Within r2SCAN meta-GGA, monoclinic Nb3Al7Ga4MgO24 in Cm, No. 8 is found to have a volume of 11 Å³/atom.
trigonal Pt3TeSe2 in P-3m1, No. 164 was studied in rev-vdW-DF2, where its volume equals 21 Å³/atom.
tetragonal Hg2Mg2Te3I2 in P-4m2, No. 115 was studied in r2SCAN+rVV10, where its volume equals 36 Å³/atom.
Within r2SCAN+rVV10, rhombohedral TeS2 in R-3m, No. 166 is found to have a volume of 25 Å³/atom.
orthorhombic Mg2SrSi2O7 in Cmcm, No. 63 was studied in r2SCAN meta-GGA, where its volume equals 13 Å³/atom.
Within r2SCAN+U, tetragonal CuK3O3 in P42/mnm, No. 136 is found to have a volume of 17 Å³/atom.
Within r2SCAN meta-GGA, rhombohedral Mg6B11N2 in R-3m, No. 166 is found to have a volume of 10 Å³/atom.
monoclinic Ti3ZrO8 in P2, No. 3 was studied in r2SCANh, where its volume equals 11 Å³/atom.
monoclinic FeSeS in P21/c, No. 14 was studied in r2SCAN+rVV10, where its volume equals 15 Å³/atom.
PbSbSeSF in C2/m was studied in HSE06+D3, where its volume equals 23 Å³/atom.
When WO3 (P4/nmm) is measured, the volume is 13.83 Å³/atom (diffraction). Within r2SCAN+U, monoclinic WO3 in P21/c, No. 14 is found to have a volume of 13 Å³/atom.
hexagonal Fe3Hf in P63/mmc, No. 194 was studied in r2SCAN meta-GGA, where its volume equals 14 Å³/atom.
Within r2SCAN+D4, WSeS in P-3m1 is found to have a volume of 19 Å³/atom.
trigonal Cd2SeS in P3m1, No. 156 was studied in r2SCAN meta-GGA, where its volume equals 27 Å³/atom.
Within r2SCAN+rVV10, Ta4N5 in I4/m is found to have a volume of 11 Å³/atom.
Within r2SCAN meta-GGA, trigonal BiAl2Sb2 in P3m1, No. 156 is found to have a volume of 31 Å³/atom.
Within r2SCAN meta-GGA, CsTiMoO4(AsO4) in P-1 is found to have a volume of 18 Å³/atom.
In experiments on Ga2MnS4 (C2/c), the volume is 20.77 Å³/atom (diffraction). Within r2SCAN meta-GGA, defect chalcopyrite Ga2MnS4 is found to have a volume of 22 Å³/atom.
Within r2SCAN meta-GGA, monoclinic InMg3N3 in P2/m, No. 10 is found to have a volume of 13 Å³/atom.
Within HSEsol, Ba3V2S8 in R-3m is found to have a volume of 25 Å³/atom.
monoclinic La4B6O15 in C2/c, No. 15 was studied in r2SCAN meta-GGA, where its volume equals 11 Å³/atom.
monoclinic Nb4LaSr2SbO8 in P21/m, No. 11 was studied in r2SCAN meta-GGA, where its volume equals 16 Å³/atom.
tetragonal Y5LaCa2Te8 in P4/mmm, No. 123 was studied in r2SCAN+rVV10, where its volume equals 30 Å³/atom.
Within r2SCAN meta-GGA, rhombohedral Fe7Si3 in R-3m, No. 166 is found to have a volume of 11 Å³/atom.